Calculated properties

Crystal, Symmetry, Case, Functional, Mean atomic volume [Å³/atom], experiment
In8Te3Se3S2, P3m1, -, PBE+D3(BJ), 31, -
SnS2 (tin disulfide), P42/mnm, -, SCAN, 23, -
BaSrZrTiO6, P42/m, -, MACE-MPA-0 (machine-learned potential), 14, -
GeSi7, R3, -, r²SCAN, 19, -
Cd5ZnS6, P3m1, -, GGA-PBEsol, 24, -
NiMn, P4/mmm, uniaxial strain ε = +1.5% along [001], MEAM (force field), 12, unstrained NiMn (P4/mmm): volume = 11.89 Å³/atom (diffraction)
TiO2 (titanium dioxide), Pnma, +4.5% isotropic strain within the (010) plane, GGA-PBEsol, 17, unstrained TiO2 (P42/mnm): volume = 10.39 Å³/atom (diffraction)
WMo3C4, Pmm2, +0.8% isotropic strain within the (001) plane, SevenNet-0 (machine-learned potential), 11, -
RbCuTiN2, P-4m2, -, PET-MAD-S 1.6 (machine-learned potential), 17, -
Ti3GaN4, Pm-3m, -, GFN1-xTB (tight binding), 9, -
AlB7P8, P-6m2, -, GFN1-xTB (tight binding), 17, -
InCu3O2, Pmma, -, optB88-vdW, 16, -
PtAg3, Pm-3m, +2.25% isotropic strain within the (001) plane, EAM (force field), 16, -
BiI, P63/mmc, -, r2SCAN+D3(BJ), 46, BiI (C2/m): volume = 39.78 Å³/atom (diffraction)
Mo2STe3, P3m1, -, optB88-vdW, 25, -
TiTaMoAl9, Fmm2, -, GGA-PBE, 16, -
Mg3Hg2ZnTe6, P3m1, -, PET-MAD-S 1.6 (machine-learned potential), 34, -
TaWSi4, Cmmm, -, GGA-PBEsol, 14, -
Ni3Ag3Sn2, Pm, -, PET-OMat-S (machine-learned potential), 16, -
AuAg2In2, Aea2, at a pressure of 4 GPa, PET-OMAD-S (machine-learned potential), 20, -
Ag2CdSiSe4, Aem2, -, MACE-MPA-0 (machine-learned potential), 27, -
TaNbN2, C2, -, PET-OMat-S+D3(BJ) (machine-learned potential), 11, -
BaNiS2, P4/nmm, uniaxial strain ε = +1% along [110], PET-MAD-S 1.6 (machine-learned potential), 22, unstrained BaNiS2 (P4/nmm): volume = 21.82 Å³/atom (diffraction)
GaB2N2P, P3m1, -, PET-OMat-S (machine-learned potential), 10, -